Within r²SCAN+D3(BJ), C₄H₇I₂NS₂ in Cc, No. 9 is found to have a mean atomic volume of 15 Å^3/atom. In experiments on it, the volume is 15.58 Å³/atom (293 K, diffraction).
CuFeSb in P4/nmm, No. 129 was studied in DFT (PBEsol), where its mean atomic volume equals 15 Å^3/atom.
Within PET-OMat-S (machine-learned potential), NbV₇C₈ in P3m1, No. 156 is found to have a mean atomic volume of 10 Å^3/atom.
Hf₄Si₂CO in P3̄m1, No. 164 was studied in DFT (r2SCAN), where its mean atomic volume equals 15 Å^3/atom.
Within DFT (PBEsol), Ni₃Fe in Pmmn, No. 59 ((001) biaxial strain, ε = -2%) is found to have a mean atomic volume of 10 Å^3/atom. Experiment gives unstrained Ni3Fe (Pm-3m) a volume of 11.14 Å³/atom (diffraction).
Within DFT (LDA), TiMn₂Fe₅ in I4/mmm, No. 139 (at a pressure of 2.5 GPa) (remark: doubtful) is found to have a mean atomic volume of 10 Å^3/atom.
Within DFT (r2SCAN), VTaS4 in Pnc2 is found to have a mean atomic volume of 18 Å^3/atom.
Within DFT (PBEsol), TaRhCoPt in Pmmm, No. 47 (under uniaxial strain of -0.5% in the [001] direction) is found to have a mean atomic volume of 14 Å^3/atom.